r²SCAN+U run on Ni9O8(O2) (space group P-3m1) finished: atomic volume = 9.2 Å³ per atom
r2SCAN run on UCoGa (space group P-62m) finished: atomic volume = 16.6 Å³ per atom
r²SCAN+rVV10 run on sanguite (KCuCl3) (space group P2_1/c) finished: atomic volume = 23.2 Å³ per atom [measured: volume 24.06 Å³/atom (diffraction)]
r²SCAN+U run on LaVO3 (space group Imma) finished: atomic volume = 12.1 Å³ per atom [measured: LaVO3 (Pnma): volume 12.11 Å³/atom (diffraction)]
r2SCAN run on CsZr2Se6 (space group Immm) finished: atomic volume = 26.8 Å³ per atom
r2SCAN run on Rb3GdO3 (space group Cmcm) finished: atomic volume = 24.4 Å³ per atom
PBE run on Hf2V3Al (space group P63/mmc) finished: atomic volume = 16.8 Å³ per atom
PBE run on LiTiTe2 (space group P-3m1) finished: atomic volume = 23.6 Å³ per atom
r2SCAN run on Rb6SrS4 (space group P6_3mc) finished: atomic volume = 37.0 Å³ per atom
PBE run on LiGdSiO4 (space group I-4) finished: atomic volume = 11.5 Å³ per atom
r2SCAN run on CsVTeO6 (space group Ima2) finished: atomic volume = 14.3 Å³ per atom
r2SCAN run on NaVH4 (space group P-6) finished: atomic volume = 8.3 Å³ per atom